We ran r²SCAN+rVV10 on the (112) surface of YOs2SiC (Cmcm) and found that its work function Φ is 4.39 eV. When Al3BC3 (P63/mmc) is calculated with hybrid DFT (HSE06), the calculated band gap is 2.62 eV. We ran the study of a defect (r²SCAN, against HSE06's band edges) on the Sn<sub>As</sub> defect in ordered CdGeAs<sub>0.5</sub>P<sub>1.5</sub> (C2, #5) and found that its energy of formation of the defect with the Fermi energy at the gap centre, in the growth limit that favours it is 1.47 eV and its defect formation energy at mid-gap on the lowest-energy site under the most favorable growth conditions is 1.47 eV. We ran DFT (r2SCAN) on Sc<sub>5</sub>Mo<sub>2</sub> (C2/m, #12) (remark: with most of the surface rearranged) and found that its flatness of the Wulff polyhedron is 1.05 and its sphericity Ψ of the equilibrium particle shape is 0.94. When the H<sub>i</sub> defect in Ba<sub>2</sub>SiTe<sub>4</sub> (P2<sub>1</sub>/m, #11) is calculated with the study of a defect in DD-RSH-CAM (with r²SCAN+rVV10's lattice and size correction), the depth of the defect donor level below the conduction band edge (DD-RSH-CAM functional) is 1.03 eV, the acceptor charge transition level (CTL) of the defect above E<sub>V</sub> in DD-RSH-CAM is 1.13 eV, the DD-RSH-CAM depth of the defect's deepest level from the nearer band edge is 1.03 eV and the E<sub>f</sub>(H_i⁺) at the VBM (DD-RSH-CAM, relative to H<sub>2</sub> gas) is 0.57 eV. We ran DFT (r2SCAN) on SrGaSiH (P3m1, #156) and found that its bulk modulus B is 56 GPa. We ran DFT (r2SCAN) on olivine-type Ca<sub>2</sub>GeS<sub>4</sub> and found that its net magnetization is 0.00 μB/atom. We ran hybrid DFT (HSE06) on K<sub>2</sub>CdSiS<sub>4</sub> (C2, #5) and found that its calculated smallest valence-to-conduction band separation at the same k-point is 3.98 eV and its calculated E<sub>g</sub>^SOC is 3.82 eV. We ran DFT (r2SCAN) on YAg6Zn6 (Immm) and found that its bulk modulus B is 100 GPa. When Mg<sub>4</sub>TiN<sub>4</sub> (P-1, #2) is calculated with DFT (r2SCAN), the calculated band gap is 2.23 eV. When AlGeTe3 (P-31m) is calculated with DFT (r2SCAN), the enthalpy of formation is -0.30 eV/atom. When Ti<sub>6</sub>Nb<sub>17</sub>MoO<sub>36</sub> (P1, #1) is calculated with DFT (r2SCAN), the density ρ is 5.39 g/cm³, the decomposition energy ΔE<sub>d</sub> (compound minus competing phases) is 7 meV/atom and the cohesion energy is 6.85 eV/atom. When Ga<sub>5</sub>As<sub>3</sub>Te<sub>3</sub> (Pmm2, #25) is calculated with hybrid DFT (HSE06), the calculated smallest valence-to-conduction band separation at the same k-point is 0.35 eV. When the As<sub>Se</sub> defect in ordered Cd<sub>0.5</sub>Zn<sub>0.5</sub>Te<sub>0.25</sub>Se<sub>0.75</sub> (C2, #5) is calculated with r²SCAN+rVV10, against HSE06's band edges, the depth of the defect's deepest level from the nearer band edge is 0.34 eV, the depth of the donor charge transition level from the CBM is 1.44 eV, the acceptor ionisation energy (E<sub>A</sub> − E<sub>V</sub>) is 0.34 eV, the classical carrier capture barrier ΔE<sub>b</sub> is 2.67 eV and the acceptor PL peak energy is 1.31 eV. We ran DFT (r2SCAN) on GdHfRh2 (P4/mmm) and found that its atomic volume is 18.8 A^3/atom. When PbBiO2Cl (Cmcm) is calculated with DFT (r2SCAN), the atomic volume is 19.8 A^3/atom. In experiments on it, the volume is 19.49 Å³/atom (diffraction). We ran DFT (r2SCAN) on LaCu<sub>2</sub>Al<sub>5</sub> (Immm, #71) and found that its enthalpy of formation is -0.42 eV/atom. We ran RPA on RPBE's orbitals, for r²SCAN's lowest face on TiTaN (P3m1, #156) and found that its surface energy in the random phase approximation is 2.46 J/m2. When CdGaF<sub>5</sub> (11-2) (C2/c, #15) is calculated with DFT (r2SCAN), the ionization potential (IP) is 9.32 eV. We ran DFT (r2SCAN) on WZnAl<sub>2</sub> (I4/mmm, #139) and found that its density ρ is 8.63 g/cm³, its decomposition energy ΔE<sub>d</sub> (compound minus competing phases) is -17 meV/atom, its cohesion energy is 4.31 eV/atom and its total DOS at the Fermi energy is 0.07 per eV per atom. When Y<sub>2</sub>Ni<sub>12</sub>P<sub>7</sub> (21-31) (P-6, #174) (no spin) is calculated with DFT (r2SCAN), the E<sub>surf</sub> is 1.52 J/m2. When Be35TcO36 (Cm) is calculated with DFT (r2SCAN), the modulus of rigidity (G) is 136 GPa and the elastic modulus is 338 GPa. We ran r²SCAN, against HSE06's band edges on the O<sub>i</sub> defect in AlSiCN (P3m1, #156) and found that its depth of the donor charge transition level from the CBM is 3.56 eV, its acceptor ionisation energy (E<sub>A</sub> − E<sub>V</sub>) is 2.89 eV and its depth of the defect's deepest level from the nearer band edge is 1.52 eV. When LaPdCuGa2 (P4/nmm) is calculated with DFT (r2SCAN), the surface energy of the most stable facet and termination is 0.99 J/m2.